DFT results

SbGaNP in Pm, +0.75% uniaxial strain along [001]
functional: PBEsol
lattice constant a: 5.959 Å
lattice constant b: 3.545 Å
lattice constant c: 7.053 Å
density: 5.283 g/cm³
mean distance to the nearest neighbour: 2.123 Å
shortest distance from N to its first shell of neighbours: 1.865 Å

orthorhombic Hf1 N4 Ti3 in #65, +3% isotropic strain within the (100) plane
functional: r²SCAN
lattice constant a: 5.995 Å
lattice constant b: 8.899 Å
lattice constant c: 3.154 Å
density: 7.462 g/cm³
mean distance to the nearest neighbour: 2.171 Å
shortest distance from Ti to its first shell of neighbours: 2.155 Å

rhombohedral Al3 As2 In1 P2 in #160, -0.75% isotropic strain within the (0001) plane
functional: PBEsol
lattice constant a: 3.985 Å
lattice constant c: 78.95 Å
density: 3.740 g/cm³
mean distance to the nearest neighbour: 2.411 Å
shortest distance from As to its first shell of neighbours: 2.445 Å
longest distance from As to its first shell of neighbours: 2.622 Å

orthorhombic Ag3Sn, +2.4% isotropic strain within the (010) plane
functional: PBE
lattice constant a: 5.014 Å
lattice constant b: 5.933 Å
lattice constant c: 5.359 Å
density: 9.214 g/cm³
mean distance to the nearest neighbour: 2.961 Å
shortest distance from Ag to its first shell of neighbours: 2.954 Å
measured: Ag3Sn (Pmmn): a = 4.78, b = 5.968, c = 5.184 Å (diffraction, on the paper's own axes); unstrained Ag3Sn (Pmmn): density 9.83 g/cm³ (aged filings)

trigonal Al7 Co2 Cu4 Ni2 in #156
functional: PBE
lattice constant a: 4.051 Å
lattice constant c: 15.00 Å
density: 5.284 g/cm³
mean distance to the nearest neighbour: 2.439 Å
shortest distance from Al to its first shell of neighbours: 2.392 Å
longest distance from Al to its first shell of neighbours: 2.973 Å

orthorhombic Co1 F10 In2 Rb1 in #51
functional: PBE+U
lattice constant a: 8.046 Å
lattice constant b: 7.740 Å
lattice constant c: 6.709 Å

orthorhombic Al2 As1 P1 in #31
functional: PBEsol
lattice constant a: 3.934 Å
lattice constant b: 6.814 Å
lattice constant c: 6.458 Å
density: 3.067 g/cm³
mean distance to the nearest neighbour: 2.391 Å
shortest distance from Al to its first shell of neighbours: 2.369 Å

TaNb3P4 in C2
functional: PBEsol
lattice constant a: 4.689 Å
lattice constant b: 11.30 Å
lattice constant c: 4.689 Å
density: 7.800 g/cm³
mean distance to the nearest neighbour: 2.515 Å
β of the conventional cell: 90.18 °

V3GeTe5Se in Fmm2
functional: PBE
lattice constant a: 13.29 Å
lattice constant b: 13.36 Å
lattice constant c: 9.428 Å
density: 7.476 g/cm³
mean distance to the nearest neighbour: 2.723 Å
shortest distance from Ge to its first shell of neighbours: 2.758 Å

GeSi5N8 in Pm, -1.5% biaxial strain in the (100) plane
functional: LDA
lattice constant a: 7.679 Å
lattice constant b: 2.880 Å
lattice constant c: 7.548 Å
density: 3.703 g/cm³
mean distance to the nearest neighbour: 1.724 Å
shortest distance from Ge to its first shell of neighbours: 1.775 Å

rhombohedral Co1 Ni1 Si4 in #166, -2% isotropic strain within the (10-10) plane
functional: PBEsol
lattice constant a: 3.798 Å
lattice constant c: 36.33 Å
density: 5.146 g/cm³
mean distance to the nearest neighbour: 2.257 Å
shortest distance from Co to its first shell of neighbours: 2.216 Å
longest distance from Co to its first shell of neighbours: 2.324 Å

Zr4TaNbMo2N8 in Fmm2, +2% biaxial strain in the (001) plane
functional: PBEsol
lattice constant a: 6.166 Å
lattice constant b: 11.21 Å
lattice constant c: 10.33 Å
density: 8.770 g/cm³
mean distance to the nearest neighbour: 2.211 Å
shortest distance from Nb to its first shell of neighbours: 2.203 Å